DFT results

## MnPtO4 (I41md, No. 109)
BEEF-vdW results
V/N: 10 Å3/atom

## MnCu4C2S2 (P-42m, No. 111)
r2SCAN+rVV10 results
V/N: 14 Å3/atom

## Tl3PbNi4O14 (Pmma, No. 51)
r²SCAN results
V/N: 11 Å3/atom

## Ba2MoN2 (P63/m)
r²SCAN results
V/N: 23 Å3/atom

## geversite (platinum diantimonide), treated as non-magnetic
r2SCAN+rVV10 results
V/N: 23 Å3/atom
experiment: PtSb2 (Pa-3): volume 22.28 Å³/atom (diffraction)

## BiCu3O4 (P1)
r2SCAN+rVV10 results
V/N: 13 Å3/atom

## CoTeO4 (I41md, No. 109)
r2SCAN+U results
V/N: 11 Å3/atom

## V2SiO4 (Imma)
r²SCAN results
V/N: 10 Å3/atom

## silver orthovanadate (Pmn21, No. 31)
r²SCAN results
V/N: 15 Å3/atom
experiment: Ag3VO4 (C2/c): volume 14.55 Å³/atom (153 K, diffraction)

## In4AlN5 (Pna21, No. 33)
r²SCAN results
V/N: 14 Å3/atom

## BiSeO2 (P-1)
r2SCAN+rVV10 results
V/N: 18 Å3/atom

## Fe4Mo3O14 (P42/mcm, No. 132)
r2SCAN+U results
V/N: 11 Å3/atom

## Cs10MoAs14O3SI2 (P1, No. 1)
r2SCAN+rVV10 results
V/N: 36 Å3/atom

## Zr2TiO6 (P212121, No. 19)
r²SCAN results
V/N: 12 Å3/atom

## NaCuTe (P4/nmm)
r2SCAN+rVV10 results
V/N: 22 Å3/atom
experiment: volume 22.73 Å³/atom (diffraction)

## Sr27Se20S6 (Fm-3m)
r2SCANh results
V/N: 31 Å3/atom